Simulation summary

At the DFT (PBEsol) level, a slab model of the (110) surface of tin (Sn) (thickness t ≈ 10 Å) shows a lattice parameter along the a axis of 3.176 Å, a lattice parameter b of 8.231 Å, a mean nearest-neighbor separation of 2.964 Å and a separation of the outermost nuclei along the surface normal of 8.073 Å. According to DFT (PBEsol), a Ti dopant on an In site (site 2 of 2) in In₂GaAlN₄ [I4̄] (sublattice concentration 1/8) has a lattice parameter along the a axis of 4.720 Å, a cell length c of 9.250 Å, an average of the 4 shortest interatomic distances from the doping site of 1.968 Å and a volume change per atom of -0.820 %. According to r²SCAN+D3(BJ), a Sb dopant on a S site (next to 3 Pt) in SnPtS₄ [P3̄m1] (sublattice concentration 1/16) has a lattice parameter along the a axis of 3.650 Å, a cell length c of 10.76 Å, an average of the 3 shortest interatomic distances from the doping site of 2.616 Å and a volume change per atom of -0.571 %. Experimentally, Mn3Sn (P63/mmc) has a = 5.67, c = 4.53 Å (diffraction). At the DFT (PBE) level, Mn₃Sn [P6₃/mmc] shows a lattice parameter along the a axis of 5.446 Å, a cell length c of 4.316 Å, a density of 8.494 g/cm^3, a mean nearest-neighbor separation of 2.533 Å and a shortest interatomic distance of 2.469 Å. According to DFT (PBE), Sn2GeSi [P3m1] has a lattice parameter along the a axis of 4.289 Å, a cell length c of 7.233 Å, a density of 4.872 g/cm^3, a mean nearest-neighbor separation of 2.613 Å and a shortest distance between non-H atoms of 2.570 Å. At the DFT (r2SCAN) level, LaPt₃Ga₂ [P6/mmm] shows a lattice parameter along the a axis of 5.636 Å and a cell length c of 3.992 Å. At the DFT-LDA level, HfTiN₂ [P4/mmm] shows a lattice parameter along the a axis of 3.072 Å, a cell length c of 4.343 Å, a density of 10.31 g/cm^3, a mean nearest-neighbor separation of 2.171 Å and a shortest interatomic distance of 2.171 Å. According to DFT (PBEsol), EuGaAl2As [P3m1] has a lattice parameter along the a axis of 4.226 Å, a cell length c of 6.975 Å, a density of 5.396 g/cm^3, a mean nearest-neighbor separation of 2.625 Å and a shortest interatomic distance of 2.499 Å.